DFT results

formula, space group, system, functional, result, measured
NaCl-type calcium monotelluride, -, -, HSE06 hybrid DFT, heat of formation -1.85 eV per atom, formation enthalpy = -272.1 kJ/mol
PbCsI2Br, Pnma, on the r2SCAN+rVV10 structure, HSE06 hybrid DFT, calculated lowest direct bandgap 2.38 eV, -
δ-MoN, P63mc, -, RPBE, mean atomic volume 10.3 Å³ per atom, volume = 10.01 Å³/atom (diffraction)
SnZrNi2, Fm-3m, -, rev-vdW-DF2, lattice parameter a 6.277 Å, a = 6.266 Å (diffraction)
Cs2CO3, P21/c, -, revTPSS, lattice parameter a 6.192 Å; length of lattice vector b 10.463 Å; length of lattice vector c 8.205 Å; interaxial angle β 95.05 °, -
orthorhombic europic fluoride, -, -, HSE06 hybrid DFT, magnetization M 1.50 μB/atom, -
dithulium trisulfide, Ia-3, -, SCAN, heat of formation -2.36 eV per atom, -
inverse spinel NiFe2O4, Imma, -, r²SCAN+rVV10, mean atomic volume 10.1 Å³ per atom, -
face-centered cubic palladium, -, -, revTPSS, mean atomic volume 14.6 Å³ per atom, volume = 14.75 Å³/atom (diffraction)
InSmBa2Se5, Cmc2_1, -, optB86b-vdW, mean atomic volume 29.9 Å³ per atom, "volume = 29.67 Å³/atom (153 K, diffraction)"
spinel cadmium selenochromite, Fd-3m, -, r2SCAN meta-GGA, heat of formation -0.84 eV per atom, -
Hg3AsS4Br, P63mc, -, HSE06 hybrid DFT, calculated band gap 2.50 eV, band gap = 2.43 eV (optical absorption)
Au2Tm, I4/mmm, -, r²SCAN0, lattice parameter a 3.654 Å; length of lattice vector c 8.899 Å, "a = 3.648, c = 8.9 Å (MoSi2 type)"
ammonium chloride, P-43m, -, DFT (PBEsol), C33 48.4 GPa; C44 14.5 GPa; C66 14.5 GPa, -
LiGdF4, I41/a, on the r2SCAN structure, "r²SCAN with independent particles and r²SCAN's gap, at 589 nm", refraction index 1.57; double refraction 0.0187, -
beryllonite (sodium beryllium phosphate), -, -, RPBE, total (electronic + ionic) dielectric constant 7.6, -